First-principles data

Formula; Space group; System; Theory; Remark; Result; experiment
wurtzite cadmium sulfide; -; -; DFT-LDA; -; mean electron mass 0.11 m_e; electron mass 0.21 m_e (average weighted mass)
HfTaTi₂N₄; I4̄m2; -; r2SCAN meta-GGA; without LO-TO splitting; top optical phonon 583 cm-1; -
lithium metaphosphate; R3̄c; -; DFT (PBEsol); -; lowest optical phonon at the zone centre (negative if imaginary) 128.1 cm⁻¹; -
rhodium aluminide; P6₃/mmc; -; PET-OMAD-S (machine-learned potential); -; "elastic constant C44 69.70 GPa; Poisson's ratio (Hill average) 0.334; longitudinal speed of sound in a polycrystal 5.725 km/s; transverse speed of sound in a polycrystal 2.857 km/s; elastic Debye temperature 397.6 K"; -
RhO2; P42/mnm; -; DFT (PBEsol); -; volume 10.2 Å³/atom; -
A15 Mo₃Al; Pm3̄n; pressure: 12 GPa; r2SCAN meta-GGA; -; density of states within about 0.2 eV of the Fermi level 0.383 states/eV per atom; -
wurtzite zinc sulfide; P6₃mc; pressure: 16 GPa; HSE06 hybrid DFT; -; theoretical band gap 4.25 eV; ZnS (P63mc) at ambient pressure: band gap 3.87 eV
WNb₂CN₂; P6̄m2; -; SevenNet-l3i5 (machine-learned potential); without LO-TO splitting; top optical phonon 584 cm-1; -
wurtzite magnesium selenide; P6₃mc; -; revTPSS; -; theoretical band gap 2.90 eV; MgSe (zinc blende, F-43m): band gap 4.05 eV (300 K)
SiSn; Imm2; -; DFT-LDA; -; volume 27.6 Å³/atom; -
defect chalcopyrite zinc gallium selenide; -; -; DFT (PBEsol); -; theoretical smallest direct gap 1.445 eV; band gap 2.2 eV (defect chalcopyrite, 298 K, approximate)
zinc-blende GaAs; F-43m; +3% biaxial strain in the (001) plane; DFT (PBEsol); -; elastic Debye temperature 324.5 K; unstrained GaAs (F-43m): Debye temperature 344 K (0 K)
HfNbSi₂; P4/mmm; -; PW91; -; theoretical band gap 0.00 eV; -
IrCuAl₂; P4/mmm; -; DFT (PBEsol); -; bulk modulus 181 GPa; -
Nowotny–Juza lithium zinc phosphide; -; pressure: 12 GPa; DFT (PBEsol); -; hole mass (harmonic mean over directions) 0.226 m_e; -
hcp ruthenium; P6₃/mmc; pressure: 4.5 GPa; PET-OMAD-S (machine-learned potential); without LO-TO splitting; top optical phonon 264 cm-1; -